Simulation summary

1. K4SnS4 [P-43m]: WC electron effective mass m* 0.41 m₀
2. ZnGa6SiN8 [Pm], external pressure of 12 GPa: PBE0@PBE calculated minimum vertical band gap 4.256 eV
3. LaAlSi [I4_1md], biaxially strained by +2% in the (001) plane: PET-OMat-S (machine-learned potential) (remark: without LO-TO splitting) ω_max(Γ) 406 1/cm [measured: unstrained LaAlSi (body-centered tetragonal, LaPtGe-type, I41md): highest zone-centre phonon = 422 cm⁻¹ (single crystal, 300 K, polarized Raman spectroscopy)]
4. InAgO [P4/mmm]: DFT (PBE) (remark: without LO-TO splitting) ω_max(Γ) 325 1/cm
5. AuSbV2O7 [C2], (001) in-plane biaxial strain of +3%, no out-of-plane cell relaxation: DFT (PBEsol) calculated minimum vertical band gap 2.014 eV
6. Zn2AsBr [R3m]: DFT-LDA (remark: without LO-TO splitting) ω_max(Γ) 279 1/cm
7. ordered W0.5Mo0.5N [P-3m1]: PET-OMat-S (machine-learned potential) (remark: without LO-TO splitting) ω_max(Γ) 567 1/cm
8. vanadyl molybdate [I4mm], with the lattice vectors of HfMoO5: DFT (PBEsol) calculated energy gap 0.0 eV [measured: unstrained VMoO5 (P4/n): optical gap = 0.9 eV (direct allowed plot, lower of two edges, photoacoustic spectroscopy)]